Simulation summary

intermetallic Ti3Co5 [Cmmm]
functional: MEAM (force field)
remark: without LO-TO splitting
maximum zone-center phonon frequency (no LO-TO splitting): 320 cm-1

lanthanum ruthenium silicide La3RuSi [Pm-3m]
functional: SOGGA
remark: without LO-TO splitting
maximum zone-center phonon frequency (no LO-TO splitting): 148 cm-1

Nd2MnO4 [I4/mmm]
functional: SevenNet-0 (machine-learned potential)
remark: without LO-TO splitting
maximum zone-center phonon frequency (no LO-TO splitting): 459 cm-1

CO2 [P42/mnm], at 2 GPa
functional: PET-MAD-S 1.6+D3(BJ) (machine-learned potential)
remark: without LO-TO splitting
maximum zone-center phonon frequency (no LO-TO splitting): 2294 cm-1
measured: CO2 (alpha-CO2 (cubic), Pa-3): highest zone-centre phonon 2344 cm⁻¹ (film, 65 K, infrared transmission spectroscopy)

tin mercury selenide Sn5HgSe6 [C2/m]
functional: MACE-MPA-0 (machine-learned potential)
remark: without LO-TO splitting
maximum zone-center phonon frequency (no LO-TO splitting): 133 cm-1

C7H3IN4 [P2_1], at p = 3 GPa
functional: r2SCAN+D3(BJ)
remark: without LO-TO splitting
maximum zone-center phonon frequency (no LO-TO splitting): 3243 cm-1

strontium zirconium tin oxide Sr2ZrSnO6 [Pmm2]
functional: SevenNet-l3i5 (machine-learned potential)
remark: without LO-TO splitting
maximum zone-center phonon frequency (no LO-TO splitting): 742 cm-1

TiSSe [I212121], +2% uniaxial strain along [010]
functional: DFT-PBEsol
remark: without LO-TO splitting
maximum zone-center phonon frequency (no LO-TO splitting): 420 cm-1

hafnium niobium aluminum nitride Hf2Nb3AlN6 [Amm2]
functional: SevenNet-0 (machine-learned potential)
remark: without LO-TO splitting
maximum zone-center phonon frequency (no LO-TO splitting): 624 cm-1

Al4SnSiS2 [I-4]
functional: PET-OMat-S (machine-learned potential)
remark: without LO-TO splitting
maximum zone-center phonon frequency (no LO-TO splitting): 416 cm-1

mercury magnesium telluride Hg2MgTe3 [P-3m1]
functional: PET-OMat-S (machine-learned potential)
remark: without LO-TO splitting
maximum zone-center phonon frequency (no LO-TO splitting): 163 cm-1

Mn3CdGe2 [P6/mmm]
functional: DFT-PBEsol
remark: without LO-TO splitting
maximum zone-center phonon frequency (no LO-TO splitting): 334 cm-1